Simulation summary

ordered GaTe<sub>0.5</sub>Se<sub>0.5</sub> (space group R3m), -2.25% biaxial strain in the (0001) plane by DFT (LDA) (remark: without LO-TO splitting) → highest zone-center phonon frequency 308 cm⁻¹
Zn<sub>3</sub>SeTe<sub>2</sub> (space group I-4m2), +2.4% uniaxial strain along [001], other dimensions held by DFT-PBEsol → mean distance to the nearest neighbour 2.566 Å, shortest distance from Zn to its first shell of neighbours 2.505 Å, longest distance from Zn to its first shell of neighbours 2.628 Å
KTaS3 (space group R3m), at 2 GPa by PBE0 → theoretical band gap 1.69 eV
ordered In<sub>0.5</sub>Al<sub>0.5</sub>P (space group P3m1), +1% biaxial strain in the (11-20) plane by DFT-PBEsol → static dielectric constant 12.0
Fe<sub>9</sub>PtNi<sub>2</sub> intermetallic (space group P4/mmm) by r²SCAN+rVV10 → net magnetic moment 2.28 μB per atom
rock-salt TiN (space group Fm-3m) by DFT-PBEsol (remark: without LO-TO splitting) → highest zone-center phonon frequency 535 cm⁻¹
hafnium zirconium niobium oxide (Hf<sub>2</sub>ZrNbO<sub>8</sub>) (space group Cmmm) by DFT-r2SCAN → density 7.466 g/cm³, mean distance to the nearest neighbour 2.058 Å, lattice constant a 6.812 Å, lattice constant b 6.875 Å, lattice constant c 6.355 Å, mean distance from the Nb site to its 6 nearest neighbours 2.054 Å
GaAl<sub>2</sub>P<sub>2</sub>As (space group Cm) by GFN1-xTB (tight binding) → bulk modulus 68 GPa
potassium lead oxide (K<sub>4</sub>PbO<sub>4</sub>) (space group P-1), at 1 GPa by DFT-PBEsol → volume 19.9 Å³ per atom [measured: K4PbO4 (P-1) at ambient pressure: volume 20.79 Å³/atom (diffraction)]
RhCuAl<sub>4</sub> intermetallic (space group I422) by SCAN (remark: doubtful) → density of states within about 0.2 eV of the Fermi level 0.333 states/eV per atom
silver tantalate (space group Pm-3m) by DFT-r2SCAN → hole mass (harmonic mean over directions) 1.605 m_e
Al<sub>4</sub>NPAs<sub>2</sub> (space group Cm) by DFT-r2SCAN → formation energy -0.69 eV per atom